{"formula": "WAl₅", "sg": "P6₃22", "xc": "r2SCAN", "incompressibility [GPa]": 140}
{"formula": "MoS₂", "case": "nanosheet, +0.8% biaxial strain in its plane", "xc": "PBE", "strain energy [meV/atom]": 1.983, "average in-plane stress (tensile positive) [N/m]": 1.329}
{"formula": "Li₂CaTa₂O₇", "sg": "I4/mmm", "case": "on the lattice of Li2SrTa2O7", "xc": "PBE", "directionally averaged hole effective mass (harmonic mean) [m_0]": 1.600}
{"formula": "SnMgTe₂", "sg": "P6̄m2", "xc": "PBE+D3(BJ)", "ρ [g/cm³]": 4.298, "average nearest-neighbor distance [Å]": 2.824, "unit-cell edge length a [Å]": 4.493, "c-axis lattice parameter [Å]": 17.61, "mean distance between the magnesium site and the 3 closest atoms [Å]": 2.682}
{"formula": "Pb2HfSnO6", "sg": "P4/mmm", "xc": "PBEsol", "unit-cell edge length a [Å]": 4.109, "c-axis lattice parameter [Å]": 8.141, "ρ [g/cm³]": 9.757, "average nearest-neighbor distance [Å]": 2.207}
{"formula": "2H-Ge", "case": "at 3 GPa", "xc": "Tersoff (force field)", "average volume per atom [Å³ per atom]": 22, "expt.": "Ge (Fd-3m) at ambient pressure: volume 22.63 Å³/atom (298 K, diffraction)"}
{"formula": "Co₂Ni₃Cu₂", "sg": "Cm", "case": "+1.6% uniaxial strain along [001]", "xc": "PBEsol", "magnetization M [μ_B/atom]": 0.7}
{"formula": "SeO₂", "sg": "P4₁2₁2", "xc": "PBEsol", "directionally averaged hole effective mass (harmonic mean) [m_0]": 7.261, "highest Γ-point phonon frequency of the simulation cell [cm⁻¹]": 811.4}
{"formula": "BaSnHf2O6", "sg": "Pmm2", "xc": "MACE-MPA-0 (machine-learned potential)", "E_f [eV/atom]": -3.1}
{"formula": "MgPb", "sg": "P4/mmm", "case": "+3.6% biaxial strain in the (001) plane", "xc": "SevenNet-0 (machine-learned potential)", "remark": "doubtful: it relaxed to a cell whose proportions differ from the given one's by over 8%; without LO-TO splitting", "highest Γ-point phonon frequency [cm⁻¹]": 132}
{"formula": "PdTeSe", "sg": "P3m1", "case": "-2% biaxial strain in the (11-20) plane", "xc": "PBE+D3(BJ)", "average DOS within approximately ±0.2 eV of the Fermi level [states/eV per atom]": 0.472, "strain energy [meV/atom]": 6.469, "average in-plane stress (tensile positive) [GPa]": -2.435}
{"formula": "ordered In₀.₇₅Ga₀.₂₅Te", "case": "nanosheet, +4.5% biaxial strain in its plane", "xc": "BLYP", "ionization potential [eV]": 4.9}